## tetragonal SnIn4Li4 (I4/mmm, tetragonal)
r2SCAN+rVV10 results
plasma energy along the a direction: 5.83 eV
plasma frequency along the b axis: 5.83 eV
plasma frequency for light polarized along c: 6.31 eV
maximum directional plasma frequency ωp,max: 6.31 eV

## monoclinic MoSr3N4 (C2/c, monoclinic), (001) facet
r²SCAN results
surface energy σ: 0.75 J/m²

## rhombohedral SnBa4O6 (R-3c, rhombohedral)
G0W0@r2SCAN (with r2SCAN's spin-orbit coupling added) results
calculated Eg^dir (G0W0+SOC): 4.52 eV
calculated G0W0+SOC direct–fundamental gap difference: 0.00 eV

## orthorhombic CaSbO2Cl (Cmcm, orthorhombic)
HSE06 results
calculated minimum vertical gap between the valence and conduction bands: 4.56 eV

## rhombohedral ordered Hg0.5Zn0.5Se0.5S0.5 (R3m, rhombohedral)
HSE06 results
magnetic moment: 0.00 Bohr magnetons per atom

## orthorhombic Th3Si2S (Immm, orthorhombic), (103) facet
r²SCAN results
surface energy σ: 0.94 J/m²

## geikielite (MgTiO3) (R-3), (0001) surface
r2SCAN+U results
surface energy σ: 1.21 J/m²

## monazite-type BiPO4 (P21/c)
r²SCAN results
ΔEf: -2.09 eV per atom
lab value: formation enthalpy -1173 kJ/mol (monoclinic)

## tetragonal GaHf2Sb3 (P-4m2, tetragonal)
r²SCAN results
rms Fermi velocity: 6.57 10⁵ m/s
plasma energy along the a direction: 4.78 eV
plasma frequency along the b axis: 4.78 eV
plasma frequency for light polarized along c: 2.15 eV

## Bi2ScS4Cl (C2/m)
AMSET without the carriers' screening of phonons (r2SCAN's bands fitted to HSE06's, with spin-orbit coupling) results
AMSET-calculated electron mobility μe at 300 K: 52 cm² V⁻¹ s⁻¹
peak n-type thermoelectric power factor S²σ at 300 K from AMSET: 1.8 μW/(cm K²)
AMSET-predicted Seebeck coefficient α at 300 K for 10¹⁹ cm⁻³ electron doping: -165 μV K⁻¹
zT_max (n-type, 300 K, assumed κ_lat): 0.05
AMSET electron mobility along the second-best axis at 300 K: 48 cm² V⁻¹ s⁻¹
electron POP scattering rate at 300 K (undoped crystal): 87.8 per ps

## orthorhombic Zr6ZnN4 (Cmcm, orthorhombic)
anisotropic Eliashberg theory in r2SCAN results
anisotropic Eliashberg Tc (r2SCAN): 0.8 K

## AgIn3P2Te2 (P-4m2)
r2SCAN+rVV10 results
K0: 56 GPa

## Sn5SbTe4 (I4/mmm)
r²SCAN results
magnetic moment: 0.00 Bohr magnetons per atom

## Lu2V2O7 (C2/m)
an independent-particle absorption spectrum (r2SCAN, shifted to HSE06's gap) results
zero-frequency birefringence at the independent-particle level: 1.348
spread of the absorption onset energy E_onset between polarisations: 0.05 eV
long-wavelength refractive index (IPA): 2.61
ε∞ (IPA): 6.83
theoretical maximum solar cell efficiency for a film 50 nm thick: 16.7 %
calculated blueshift of the optical absorption onset from the electronic band gap: 0.21 eV

## CdSnAsP (Cc), (11-2) surface
r²SCAN results
surface energy σ: 0.66 J/m²

## MgTi3Co4 (R-3m)
r²SCAN results
shear modulus of elasticity: 91 GPa
E-modulus: 226 GPa

## cubic ordered Ba0.75Sr0.25O (Pm-3m, cubic)
HSE06 results
ΔEf: -2.57 eV per atom

## tetragonal La6Ge3N2 (I4/mmm, tetragonal)
r²SCAN results
ΔEf: -1.15 eV per atom

## trigonal Cd2EuI6 (P-31m, trigonal)
r2SCAN+rVV10 results
remark: the magnetic order is undecided
maximum on-site magnetic moment: 6.92 Bohr magnetons
μ_0M_s: 0.23 T
energetic preference for ferromagnetism over the lowest-lying alternative ordering: 0.0 meV per magnetic atom

## tetragonal CdCaSe2 (P4/nmm, tetragonal)
ensemble Monte Carlo (on r2SCAN's valleys corrected by HSE06) results
electron drift velocity at 100 kV/cm: 0.69 10⁷ cm/s

## monoclinic CdCu2SiTe2S2 (C2, monoclinic)
an optimally tuned hybrid (PBE-based) results
tuned amount of Fock exchange in the short range: 26.7 %
position variance ⟨r²⟩ − ⟨r⟩² of the tuning Wannier function: 0.74 Å²

## tetragonal GeO2
HSE06 results
calculated minimum vertical gap between the valence and conduction bands: 3.65 eV
calculated band-gap energy (incl. SOC): 3.65 eV
lab value: band gap 4.68 eV (rutile, 10 K, optical absorption), band gap 4.68 eV (rutile)

## rhombohedral InMg2SbO6 (R3, rhombohedral)
r²SCAN results
ΔEf: -2.25 eV per atom

## monoclinic SnAg3P7 (P2_1/m, monoclinic)
r²SCAN results
ΔEf: -0.09 eV per atom

## beta-MoB2 (R-3m)
r²SCAN results
line resistivity at 8 nm linewidth and 300 K (square cross-section, r2SCAN with any spin-orbit coupling correction): 11.5 μΩ cm
r2SCAN Drude scattering time τ of electrons at 300 K, including any SOC correction: 12.6 fs
phonon-limited resistivity at 77 K from the Ziman formula (r2SCAN, including any spin-orbit correction): 0.66 μΩ cm
Drude plasma frequency from r2SCAN, SOC-corrected where applicable: 6.29 eV
temperature coefficient of the phonon-limited resistivity at 300 K (r2SCAN, with any spin-orbit correction): 0.459 % per K
resistivity anisotropy ρ_max/ρ_min: 2.05

## SnGe2O6 (C2/c)
r²SCAN results
r2SCAN high-frequency relative permittivity: 3.29

## monoclinic ZrCu2Tl2S4 (C2/m, monoclinic), (001) facet
r2SCAN+rVV10 results
ionization energy: 3.69 eV

## orthorhombic Ir3Y4Ge (Amm2, orthorhombic)
r²SCAN results
average volume per atom: 22.0 Å3/atom

## tetragonal CuSmSb2 (P4/nmm, tetragonal), (113) facet
PBEsol results
workfunction: 4.18 eV

## Zr4AsTe5 (C2/m)
r2SCAN+rVV10 results
shear modulus of elasticity: 38 GPa
E-modulus: 94 GPa

## ScTiNi2Sn2 (R3m), (10-14) surface, no spin
r²SCAN results
surface energy σ: 1.63 J/m²

## rhombohedral Ti3PdSe6 (R-3, rhombohedral)
r2SCAN+rVV10 results
magnetic moment: 0.00 Bohr magnetons per atom